Calculated properties

crystal	symmetry	case	measured	method	remark	result
Ag2Ga3Al3	P-4m2	-	-	PBEsol	-	calculated E_g 0.00 eV
SrFe₂Al₂O₆	I4cm, no. 108	-	-	PBE+U	-	total magnetic moment per atom 0.00 Bohr magnetons per atom
CoAl₇	Pmmm, no. 47	under biaxial strain of +0.5% in the (001) plane	-	PBEsol	-	cell length a 2.819 Å; b-axis length 3.811 Å; c-axis length 11.03 Å; ρ 3.471 g/cm^3; mean distance to the closest neighbouring atom 2.629 Å; shortest Al nearest-neighbour distance 2.464 Å
CdSnS₂	P4mm, no. 99	under 2 GPa	-	rev-vdW-DF2	-	cell length a 4.960 Å; c-axis length 3.646 Å; ρ 5.467 g/cm^3; mean distance to the closest neighbouring atom 2.645 Å; shortest Cd nearest-neighbour distance 2.597 Å; maximum distance from Cd to its first-shell neighbors 2.597 Å
WMo	Cmmm, no. 65	shear strain of +4.5% between the [100] and [001] directions	-	PBEsol	-	mean distance to the closest neighbouring atom 2.660 Å; shortest W nearest-neighbour distance 2.660 Å; maximum distance from W to its first-shell neighbors 2.776 Å
cubic perovskite TlGeI₃	-	-	-	TPSS	-	CBM effective mass 0.08 m_0
RbCuAl₂O₄	P6̄m2, no. 187	under 9 GPa	-	PBEsol	-	electronic density of states near the Fermi level (within about 0.2 eV) 0.165 states/eV per atom
Ga₂InAlAs₄	P3m1, no. 156	-	-	MACE-MPA-0 (machine-learned potential)	-	E_form -0.34 eV/atom
CdZn₅O₆	R3, no. 146	with the lattice vectors of MgZn₅O₆	-	PBEsol	-	calculated E_g 0.43 eV
ScNbO₄ (scandium orthoniobate)	P4̄m2, no. 115	under 6 GPa	ScNbO4 (monoclinic wolframite-type, P2/c) at ambient pressure: band gap 4.8 eV (powder, UV-vis diffuse reflectance)	HSE06	-	calculated direct gap E_g,dir 3.546 eV
Ga₅P₄As	Imm2, no. 44	-	-	optB88-vdW	doubtful: it includes the strain energy of another functional's geometry	E_form -0.41 eV/atom
InAl₂N₃	Cmc2₁, no. 36	uniaxial strain ε = -0.75% along [001]	-	r²SCAN+rVV10	-	CBM effective mass 0.26 m_0
Ca₂CdSnF₈	P4mm, no. 99	with the lattice vectors of Ca₂PbSnF₈	-	LDA	-	calculated E_g 2.10 eV
ZrAs	P63/mmc	started as NiAs type	-	r²SCAN	doubtful: it includes the strain energy of another functional's geometry	structural energy difference relative to the P63/mmc form 66.76 meV per atom
K₂AgBi	Cmcm, no. 63	uniaxial strain ε = +1.5% along [100]	-	PBEsol	-	CBM effective mass 0.16 m_0
Pb₄ZrO₆	R3̄c, no. 167	-	-	SevenNet-l3i5 (machine-learned potential)	without LO-TO splitting	top zone-centre optical mode 557 cm⁻¹